Computed values

| formula | symmetry | system | functional | remark | result | experimental value |
|---|---|---|---|---|---|---|
| Mo2C | Pbcn | - | PBEsol | - | average DOS within approximately ±0.4 eV of the Fermi level 0.563 states/eV per atom | - |
| In6Se7 | P2_1/m, #11 | at 6 GPa | revPBE+D3(BJ) | - | cell volume per atom 22.7 A^3/atom | In6Se7 (P21) at ambient pressure: volume 25.55 Å³/atom (diffraction) |
| Hf4In2CN | P-3m1 | - | PET-OMat-S (machine-learned potential) | without LO-TO splitting | top zone-centre optical mode 611 cm⁻¹ | - |
| PbSiAsSb | R3m, #160 | - | HSE06@PBE | - | theoretical direct band gap 1.359 eV | - |
| Sr3Pt2O7 | C2/m, #12 | - | MACE-MPA-0 (machine-learned potential) | - | formation enthalpy -1.78 eV atom⁻¹ | - |
| ferroelectric lithium metaniobate | R3c, #161 | -3% axial strain in the [1-100] direction | HSE06@PBE | - | theoretical energy band gap 5.49 eV | unstrained LiNbO3 (R3c): band gap 4.0 eV (approximate value) |
| KBiNb2O6 | Fm-3m, #225 | - | r2SCAN | - | formation enthalpy -2.28 eV atom⁻¹ | - |
| mercury(II) sulfate | F-43m, #216 | - | MACE-MPA-0 (machine-learned potential) | - | cell volume per atom 26.3 A^3/atom | HgSO4 (Pmn21): volume 12.59 Å³/atom (diffraction) |
| Sn4S5Se3 | Cm, #8 | -1.5% axial strain in the [010] direction | PBE+D3(BJ) | - | largest Sn–ligand distance in the first coordination shell 2.712 Å; average lateral strain 0.441 % | - |
| GeSi5C6 | P3m1 | at 4 GPa | GFN1-xTB (tight binding) | - | CBM effective mass 0.64 m₀ | - |
| Mg3Au | P6_3/mmc, #194 | - | revPBE | doubtful: it includes the strain energy of another functional's geometry | formation enthalpy -0.35 eV atom⁻¹ | - |
| B2 IrAl | Pm-3m, #221 | - | optB88-vdW | - | average v_F 3.733 10⁵ m/s | - |
| MnFe2 | Fmmm, #69 | - | PBE | - | largest Fe–ligand distance in the first coordination shell 2.461 Å | - |
| Rb2PtI6 | Fm-3m | +1.5% biaxial strain in the (001) plane | r2SCAN | - | density ρ 5.026 g/cm^3; average nearest-neighbor distance ⟨d_NN⟩ 2.990 Å; shortest bond length from Rb to its first coordination sphere 4.022 Å; largest Rb–ligand distance in the first coordination shell 4.084 Å; out-of-plane strain normal to (001) -1.750 % | - |
| Ba2VOF6 | Cc, #9 | - | PBE+U | - | unit-cell edge length a 11.57 Å; lattice constant b 9.391 Å; cell length c 7.202 Å; β (conventional cell) 125.9 deg | - |
| barium dichloride | Fm-3m, #225 | fixed SrCl2 cell | PBE0@PBE | - | theoretical energy band gap 7.73 eV | - |
| CdSn4S5 | I4/mmm | - | SevenNet-l3i5 (machine-learned potential) | - | cell volume per atom 24.5 A^3/atom | - |
| Zn2CdO3 | Cmc2_1, #36 | (001) plane strained biaxially by +2% | GLLB-SC | - | theoretical energy band gap 1.63 eV | - |
| Hf2ZrSiO8 | Pmm2 | on the lattice of Hf2ZrTiO8 | PBE | doubtful | m_h* (harmonic average over directions) 2.352 m₀ | - |
| GaAlNAs | P3m1, #156 | +4.5% axial strain in the [1-100] direction | PBEsol | - | average DOS within approximately ±0.2 eV of the Fermi level 0.119 states/eV per atom; uniaxial stress σ (positive in tension) 2.777 GPa | - |
| boron monoarsenide | P6_3/mmc, #194 | - | GFN1-xTB (tight binding) | - | cell volume per atom 17.2 A^3/atom | BAs (F-43m): volume 13.63 Å³/atom (diffraction) |
| CsRbTl2Cl6 | F-43m, #216 | - | PET-OMat-S (machine-learned potential) | - | cell volume per atom 36.0 A^3/atom | - |
| W4PI | P4mm, #99 | - | PBE | - | average DOS within approximately ±0.2 eV of the Fermi level 0.678 states/eV per atom | - |
| PtPdNi2Ge4 | Pm | - | SevenNet-l3i5 (machine-learned potential) | - | cell volume per atom 15.1 A^3/atom | - |
| ScInYGaN4 | P2/m, #10 | +1.6% axial strain in the [100] direction | PBEsol | - | unit-cell edge length a 5.735 Å; lattice constant b 3.195 Å; cell length c 5.670 Å; density ρ 6.385 g/cm^3; average nearest-neighbor distance ⟨d_NN⟩ 2.210 Å; shortest bond length from In to its first coordination sphere 2.246 Å | - |
| Pb3STe2 | I4/mmm | +0.8% biaxial strain in the (001) plane | PET-OMat-S (machine-learned potential) | - | cell volume per atom 33.2 A^3/atom | - |
| SnNiPF | P4/mmm, #123 | at 12 GPa | PBEsol | - | net spin moment 0.17 μB per atom | - |
| WVS4 | P-6m2 | -2% biaxial strain in the (0001) plane | PBE+D3(BJ) | - | cell volume per atom 16.4 A^3/atom | - |
| NaAlSi | P4/nmm, #129 | - | PBE+D3(BJ) | - | cell volume per atom 20.0 A^3/atom | volume 21.03 Å³/atom (diffraction) |
| TaV2CN2 | Amm2, #38 | (001) plane strained biaxially by -0.8% | PBE | - | average DOS within approximately ±0.2 eV of the Fermi level 0.601 states/eV per atom; strain energy 2.928 meV per atom; average in-plane stress (tensile positive) -6.000 GPa | - |
| Li3AlH6 | R-3 | +2% uniaxial strain along [0001] | PBEsol | - | average lateral strain -0.469 % | - |
| Sr2ZrTiO6 | P4mm, #99 | - | SevenNet-l3i5 (machine-learned potential) | - | cell volume per atom 13.7 A^3/atom | - |